- InAg₉AuSb (space group Pm, monoclinic): MACE-MPA-0 (machine-learned potential) bulk modulus K 75 GPa
- ordered CdS₀.₅Se₀.₅ (space group I2₁2₁2₁, orthorhombic), -1% biaxial strain parallel to (001): r2SCAN meta-GGA cell length a 5.950 Å, b lattice parameter 5.951 Å, lattice parameter c 24.37 Å, ρ 5.170 g cm⁻³, mean NN distance 2.572 Å, min. S–1NN distance 2.547 Å
- bcc Ru: DFT (PBEsol) (remark: doubtful: the cell is unstable against strain in DFT) second-order elastic constant C11 58.62 GPa, second-order elastic constant C12 437.5 GPa, second-order elastic constant C44 193.4 GPa
- rutile SnO₂, +1% strain applied along the [001] axis: DFT (PBEsol) cell length a 4.756 Å, lattice parameter c 3.249 Å, ρ 6.812 g cm⁻³, mean NN distance 2.062 Å, min. Sn–1NN distance 2.062 Å, maximum first-shell bond length around tin 2.081 Å; vs experiment: unstrained SnO2 (P42/mnm): a = 4.737, c = 3.186 Å (diffraction), density = 7 g/cm³ (288 to 298 K)
- Co₃Ru₃MoTi (space group P4mm, tetragonal), external pressure of 2 GPa: r2SCAN meta-GGA cell length a 3.691 Å, lattice parameter c 7.394 Å, ρ 10.28 g cm⁻³, mean NN distance 2.549 Å, min. Co–1NN distance 2.503 Å, maximum first-shell bond length around cobalt 2.610 Å
- ordered AlSb₀.₇₅P₀.₂₅ (space group P-43m, cubic), in the unit cell of Ga₄Sb₃P: MACE-MPA-0 (machine-learned potential) Hill shear modulus 28.74 GPa, modulus of elasticity (Hill average) 73.83 GPa, second-order elastic constant C11 83.23 GPa, second-order elastic constant C12 44.00 GPa, second-order elastic constant C44 37.13 GPa, Voigt-Reuss-Hill Poisson ratio ν_VRH 0.284
- CdSnSeTe (space group P4/mmm, tetragonal), in the unit cell of SnGeSeTe: DFT (PBEsol) (remark: without LO-TO splitting) maximum zone-center phonon frequency (no LO-TO splitting) 135 1/cm
- B₃N₂P (space group Cm, monoclinic): DFT (PBEsol) cell length a 10.18 Å, b lattice parameter 2.761 Å, lattice parameter c 6.764 Å, ρ 3.325 g cm⁻³, mean NN distance 1.637 Å, conventional-cell β 106.1 °
- PdNiGe (space group P-62m, hexagonal): DFT (PBE) density of states within about 0.2 eV of the Fermi energy 0.317 states/eV per atom
- CuCaP (space group P6₃/mmc, hexagonal): revTPSS density of states within about 0.2 eV of the Fermi energy 0.159 states/eV per atom
- cubic Laves phase Pd₂Sr: revPBE volume per atom 21.4 Å3/atom; vs experiment: volume = 19.97 Å³/atom (diffraction)
- MoZrN₂ (space group P-3m1, trigonal): DFT (PBEsol) volume per atom 10.9 Å3/atom
- α-Si₃N₄, +1.6% strain applied along the [0001] axis: DFT (PBEsol) calculated minimum direct energy gap 4.799 eV; vs experiment: unstrained Si3N4 (P31c): optical gap = 5.6 eV (powder, diffuse reflectance edge)
- BiP (space group R3m, rhombohedral): DFT (PBEsol) ρ 8.037 g cm⁻³, mean NN distance 2.742 Å, cell length a 4.065 Å, lattice parameter c 10.39 Å, average distance from the P site to its 6 nearest neighbors 2.928 Å
- Pb₃Sn₃Si₂ (space group P3m1, trigonal), -1% strain applied along the [1-100] axis: PW91 (remark: doubtful: it includes the strain energy of another functional's geometry) strain-induced change in total energy 0.325 meV per atom
- SnGe₂ (space group C2/m, monoclinic), +1% biaxial strain parallel to (001): DFT (PBEsol) maximum first-shell bond length around tin 2.832 Å, out-of-plane strain normal to (001) -0.722 %
- MnCoLiF₆ (space group P321, trigonal): PBE+U volume per atom 11.3 Å3/atom
- AgCuO2 (space group C2/m): r2SCAN meta-GGA density of states within about 0.2 eV of the Fermi energy 0.251 states/eV per atom, average vF 1.840 10⁵ m/s
- rock-salt SrS, (110) in-plane biaxial strain of +3.6%, no out-of-plane cell relaxation: DFT (PBEsol) calculated minimum direct energy gap 2.816 eV; vs experiment: unstrained SrS (NaCl structure, Fm-3m): smallest direct gap = 4.83 eV (2 K, at X)
- rutile TiO₂ (space group P4₂/mnm, tetragonal), +3% strain applied along the [001] axis: Buckingham (force field) strain-induced change in total energy 9.976 meV per atom, applied uniaxial stress (σ > 0 for tension) 10.47 GPa
- PtHfTe₄ (space group P2/m, monoclinic): DFT-LDA volume per atom 26.7 Å3/atom
- Ti₃VSi₃Ge (space group Pm, monoclinic): DFT (PBEsol) average distance from the V site to its 7 nearest neighbors 2.582 Å
- Ga3Al3AsP5 (space group P1), at 0.5 GPa: DFT-LDA harmonic average of the effective mass of holes over crystal directions 0.247 mₑ
- Mg₃Se₂S (space group Cmc2₁, orthorhombic): HSE06@PBE calculated minimum direct energy gap 3.802 eV